Calculated properties

At the r2SCAN+SOC level, a W atom occupying a vanadium lattice site in Al₆VNb (P4/mmm) (1 of 4 replaced) shows a near-Fermi-level density of states (DOS, window half-width ≈ 0.4 eV) of 0.180 states/eV per atom. According to DFT-LDA, Si₇C₄Ge₃ (P1) has a near-Fermi-level density of states (DOS, window half-width ≈ 0.4 eV) of 0.105 states/eV per atom. According to r2SCAN meta-GGA, fluorite-type In₂Pt (311) (film thickness 5.8 Å) has a computed band gap of 0.00 eV. At the r2SCAN+rVV10 level, In₃NiCa₃Ge₂ (101̄0) (P6̄2m) (film thickness 18.9 Å) shows a computed band gap of 0.00 eV. At the PBEsol+DMFT level, Mn₃Sc₂Ge (P6₃/mmc) shows a computed band gap of 0.00 eV. At the r2SCAN meta-GGA level, a Sb atom occupying a Si lattice site in Ga₃Sc₄Si (Pmm2) (1 of 4 replaced) shows a substitutional energy of -0.04 eV. At the vdW-DF-cx level, an In atom occupying a Sn lattice site in SnIrLa (P31m) (1 of 9 replaced) shows a near-Fermi-level density of states (DOS, window half-width ≈ 0.4 eV) of 0.610 states/eV per atom. According to r2SCAN meta-GGA, a Lu atom occupying a Ba lattice site in hexagonal perovskite NiBaO₃ (1 of 6 replaced) has a substitutional energy of -0.53 eV. At the GGA-PBEsol level, PtIrGe₄ (110) (I4₁/amd) (film thickness 6.3 Å) shows a surface energy γ of 1.13 J/m^2. According to r2SCAN meta-GGA, the (10-10) surface of Sc4RhPd2Ag (R-3m) (4.0 Å film) has a surface energy γ of 1.47 J/m^2. According to SevenNet-l3i5 (machine-learned potential), W₃Ta₅ (P4/mmm) has a volume per atom of 17.4 Å3/atom. According to PET-MAD-S 1.6 (machine-learned potential), Mo₁₂NbTaTi₂ (I4/mmm) has a bulk modulus K of 171 GPa. At the BLYP level, Ru₆MoW (P3̄m1) shows a near-Fermi-level density of states (DOS, window half-width ≈ 0.4 eV) of 1.012 states/eV per atom. At the r2SCAN+SOC level, the (100) surface of Zr3SiN (Cmcm) (6.9 Å film) shows a WF of 3.12 eV. At the r2SCAN meta-GGA level, VNbO₅ (100) (P4/nmm) (film thickness 13.5 Å) shows an E_vac − E_CBM of 5.72 eV. At the GGA-PBEsol level, the neutral Mo vacancy in MoP (P6₃/mmc) ((0001) biaxial strain ε = +1%, 36-atom cell, P-rich limit) shows an E_form of 0.51 eV. At the GGA-PBEsol level, the neutral Ag vacancy (site 6 of 7) in SnGaAg₁₄ (Amm2) (32 atoms per supercell, pure elements as reference) shows an E_form of 0.50 eV. At the PET-OMat-S (machine-learned potential) level, PdRh₈ (I4/mmm) shows a lowest optical phonon frequency at Γ (imaginary shown as negative) of 132.1 cm⁻¹. At the PBEsol+D3 level, Zn₂CdMg₂Se₅ (100) (I4̄m2) (film thickness 8.2 Å) shows an ionisation energy of 5.77 eV. According to r2SCAN meta-GGA, TaSiC₂ (010) (Cm) (film thickness 8.1 Å) has a surface energy γ of 2.05 J/m^2. According to GGA-PBEsol, Pd₃PtLa₄ (Pmm2) has a near-Fermi-level density of states (DOS, window half-width ≈ 0.4 eV) of 0.750 states/eV per atom, a Hill-averaged shear modulus GH of 21.18 GPa, a Young's modulus (Voigt–Reuss–Hill average) of 58.35 GPa and a Poisson's ratio νH in the Hill approximation of 0.377. According to HSEsol, Zn₃Ni₂Pd₂ (101̄1) (R3̄m) (film thickness 3.5 Å) (remark: doubtful: it includes the strain energy of another functional's geometry) has a surface energy γ of 1.72 J/m^2. At the optB88-vdW level, an I atom occupying a Te lattice site (site 1 of 2) in SnTe₂ (P6₃mc) (1 of 16 replaced) (remark: doubtful: it relaxed to a cell whose proportions differ from the given one's by over 8%) shows a substitutional energy of -0.95 eV. At the HSE06 hybrid DFT level, a sheet of Nb2RhS6 shows a near-Fermi-level density of states (DOS, window half-width ≈ 0.4 eV) of 0.183 states/eV per atom. According to HSE06+D3(BJ), a neutral Nb vacancy (next to 6 Se) in NbMoSSe3 (Pmm2) (24-atom cell) (remark: doubtful: the cell, or its vacuum, may be too small for this result) has a near-Fermi-level density of states (DOS, window half-width ≈ 0.4 eV) of 0.275 states/eV per atom. According to r2SCAN meta-GGA, anti-CdI2-type Ti₂O has a near-Fermi-level density of states (DOS, window half-width ≈ 0.4 eV) of 0.356 states/eV per atom. According to GGA-PBEsol, Sn₃InPt₂Sr₂ (Cm) has a near-Fermi-level density of states (DOS, window half-width ≈ 0.2 eV) of 0.376 states/eV per atom, a Hill-averaged shear modulus GH of 30.24 GPa, a Young's modulus (Voigt–Reuss–Hill average) of 77.94 GPa, a Poisson's ratio νH in the Hill approximation of 0.289, a polycrystalline longitudinal sound velocity of 3.380 km s⁻¹ and a polycrystalline shear wave velocity of 1.841 km s⁻¹. According to PET-MAD-S 1.6 (machine-learned potential), Al₃InN₂P₂ (112̄0) (P3m1) (film thickness 3.5 Å) has a surface energy γ of 0.26 J/m^2. At the PET-OMAD-S (machine-learned potential) level, ZrS (P4/nmm) shows a volume per atom of 17.2 Å3/atom. In experiments on it, the volume is 19.88 Å³/atom (diffraction). At the rSCAN level, Zr2CoNi3Ge3 (Amm2) (remark: doubtful: it includes the strain energy of another functional's geometry) shows an E_form of -0.57 eV per atom. At the HSE06 hybrid DFT level, a Sn atom occupying a Ga lattice site in GaInTe₃ (P2₁/c) (1 of 8 replaced) shows a computed energy of the lowest unoccupied state relative to the highest occupied state of 0.000 eV. At the PET-MAD-S 1.6 (machine-learned potential) level, Zn₂Ti₃N (001) (P4₁32) (film thickness 5.1 Å) shows a surface energy γ of 2.41 J/m^2.